Simulation summary

We ran HSE06 on PtSe (space group P4_2/mmc) and found that its calculated E_gap is 0.99 eV. Measurements on Ba3Zr2S7 (P42/mnm) find a band gap of 1.28 eV (single crystal, 295 K, photoluminescence peak). We ran HSE06 on Ba3Zr2S7 (space group I4/mmm) and found that its calculated E_gap is 1.24 eV. When Hg3Al2Se6 (space group R3) is calculated with HSE06, the calculated E_gap is 1.44 eV. We ran r2SCAN on Ti4NbN4 (space group I4/m) and found that its calculated E_gap is 0.00 eV. We ran HSE06 on Rb2Na2CeO4 (space group C2/m) and found that its calculated E_gap is 3.60 eV. When MnFeO(PO4) (space group Pnma) is calculated with HSE06, the calculated E_gap is 2.12 eV. When Pb2O3 (space group P2_1/c) is calculated with evGW0, the calculated E_gap is 2.30 eV. When Na2ZnSn3 (space group Cm) is calculated with HSE06, the calculated E_gap is 0.00 eV.